First-principles data

orthorhombic Mg5Zn2NiTe8 [Imm2, No. 44] | r2SCAN meta-GGA | shear modulus: 15 GPa | Young's modulus: 40 GPa
tetragonal Rh2VGe [I4/mmm, No. 139] | r2SCAN meta-GGA | shear modulus: 88.6 GPa | Young's modulus: 235 GPa
tetragonal NiRh3Al4 [I4/mmm, No. 139] | r2SCAN meta-GGA | shear modulus: 85 GPa | Young's modulus: 224 GPa
orthorhombic LiFeSe2 [Pna21, No. 33] | r2SCAN+rVV10 | shear modulus: 12 GPa | Young's modulus: 33 GPa
rhombohedral NaBrO3 [R3c, No. 161] | r2SCAN meta-GGA | shear modulus: 20 GPa | Young's modulus: 50 GPa [expt.: NaBrO3 (cubic, P213): shear modulus = 16.68 GPa (single crystal, 298 K, Hill average of single-crystal constants, adiabatic, ultrasonic pulse)]
Tl9BiTe6 [I4/m] | r2SCAN+rVV10 | shear modulus: 16 GPa | Young's modulus: 41 GPa
Mn8CuAl3B8 [P2/m] | r2SCAN meta-GGA | shear modulus: 133 GPa | Young's modulus: 306 GPa
cubic MgTiNi2 [Fm-3m, No. 225] | r2SCAN meta-GGA | shear modulus: 56.3 GPa | Young's modulus: 149 GPa
Ca3N2 [P63/mmc] | r2SCAN meta-GGA | shear modulus: 33 GPa | Young's modulus: 86 GPa
orthorhombic MoGaB [Cmcm, No. 63] | r2SCAN meta-GGA | shear modulus: 132.8 GPa | Young's modulus: 333 GPa
Ga3SbSe3 [R3m] | r2SCAN+rVV10 | shear modulus: 28 GPa | Young's modulus: 70 GPa
orthorhombic FeIn2AlO6 [Ibca, No. 73] | r2SCAN+U | shear modulus: 84 GPa | Young's modulus: 218 GPa
triclinic Ca5MgFe4(CO2)2(CO3)12 [P-1, No. 2] | r2SCAN+U | shear modulus: 14 GPa | Young's modulus: 37 GPa
cubic MnThN3 [Pm-3m, No. 221] | GGA-PBEsol | shear modulus: 87 GPa | Young's modulus: 235 GPa
NiAl3O6 [P1] | r2SCAN+U | shear modulus: 131.4 GPa | Young's modulus: 333 GPa
hexagonal U2OsGa3 [P63/mmc, No. 194] | r2SCAN meta-GGA | shear modulus: 67 GPa | Young's modulus: 169 GPa
cubic Os2TaAl [Fm-3m, No. 225] | r2SCAN meta-GGA | shear modulus: 163 GPa | Young's modulus: 412 GPa
tausonite (SrTiO3) | r2SCAN meta-GGA | shear modulus: 122 GPa | Young's modulus: 302 GPa [expt.: shear modulus = 112.8 GPa (pulse-echo ultrasonics at ambient conditions), Young's modulus = 285 GPa]
monoclinic FeTaO4 [C2/m, No. 12] | r2SCAN+U+rVV10 | shear modulus: 65 GPa | Young's modulus: 174 GPa
W3Se2S12 [P1] | r2SCAN+D4 | shear modulus: 16 GPa | Young's modulus: 40 GPa
rutile-type ZrO2 | r2SCAN+rVV10 | shear modulus: 99 GPa | Young's modulus: 257 GPa [expt.: ZrO2 (baddeleyite, P21/c): shear modulus = 97 GPa; ZrO2 (phase not stated): Young's modulus = 200 GPa]
monoclinic Mn6Fe [C2/m, No. 12] | r2SCAN meta-GGA | shear modulus: 50 GPa | Young's modulus: 125 GPa
orthorhombic ZrTiVMnGe2 [Pmc21, No. 26] | r2SCAN meta-GGA | shear modulus: 82 GPa | Young's modulus: 202 GPa
rhombohedral Zr2NbN3 [R3m, No. 160] | r2SCAN meta-GGA | shear modulus: 176 GPa | Young's modulus: 436 GPa
hexagonal V5PdSb3 [P63/mcm, No. 193] | r2SCAN meta-GGA | shear modulus: 32 GPa | Young's modulus: 86 GPa
orthorhombic CrSiO3 [Fmmm, No. 69] | r2SCAN+U | shear modulus: 57 GPa | Young's modulus: 143 GPa
triclinic ReSi18(NH)9(NH2)N20 [P1, No. 1] | r2SCAN meta-GGA | shear modulus: 87 GPa | Young's modulus: 204 GPa
tetragonal LiNb2VRh4Sb3Te [P-42m, No. 111] | r2SCAN meta-GGA | shear modulus: 54 GPa | Young's modulus: 142 GPa
triclinic CaLaThB3N6 [P-1, No. 2] | r2SCAN+rVV10 | shear modulus: 64 GPa | Young's modulus: 167 GPa
triclinic Re(NH3)2O(OH)2 [P1, No. 1] | r2SCAN+rVV10 | shear modulus: 40 GPa | Young's modulus: 98 GPa
monoclinic BaCu2S2 [P21/c, No. 14] | r2SCAN meta-GGA | shear modulus: 19 GPa | Young's modulus: 51 GPa
tetragonal LuScCr4Si4 [P4/mmm, No. 123] | r2SCAN meta-GGA | shear modulus: 64 GPa | Young's modulus: 160 GPa